- SnBr2 (Pnma), -3% uniaxial strain along [001]: rev-vdW-DF2 average volume per atom 30.8 Å^3/atom
- La$_2$Pt$_3$RhSi$_4$ (#115): r²SCAN average volume per atom 18.0 Å^3/atom
- CoNi$_2$PtSi$_4$ (#107), ordered I4mm structure with 20% unlike-atom pairs: r²SCAN average volume per atom 12.0 Å^3/atom
- Ni3InSnS2 (R-3m), +0.75% biaxial strain in the (0001) plane: r²SCAN average volume per atom 16.2 Å^3/atom
- NbTe (#194): vdW-DF3-opt1 average volume per atom 21.4 Å^3/atom
- YGaSnSi (P4/mmm), +3% biaxial strain in the (110) plane: HSE average volume per atom 22.1 Å^3/atom
- K2ZnGeSe4 (P4/nbm): SevenNet-0 (machine-learned potential) average volume per atom 27.7 Å^3/atom
- A15 AuNb$_3$, biaxially strained by +1.5% in the (111) plane: r²SCAN average volume per atom 17.9 Å^3/atom [expt.: unstrained AuNb3 (Pm-3n): volume = 17.73 Å³/atom (diffraction)]
- N$_4$Rb$_2$TiW (#82), biaxially strained by +1% in the (001) plane: PET-OMat-S (machine-learned potential) average volume per atom 19.4 Å^3/atom
- TiAg2Al (P4/mmm): GGA-PBEsol average volume per atom 16.2 Å^3/atom
- AlMo (#166): PET-OMat-S (machine-learned potential) average volume per atom 15.6 Å^3/atom
- Al$_4$Fe (#87): DFT-LDA average volume per atom 13.4 Å^3/atom
- V3WCN2 (Imm2): GGA-PBEsol average volume per atom 9.8 Å^3/atom
- AgCu$_6$Ge (#187): r²SCAN average volume per atom 12.7 Å^3/atom
- BiCl$_6$KMg (#149), under 3 GPa pressure: HSE average volume per atom 26.8 Å^3/atom
- CoPdGeSi3 (R3m): GGA-PBEsol average volume per atom 14.5 Å^3/atom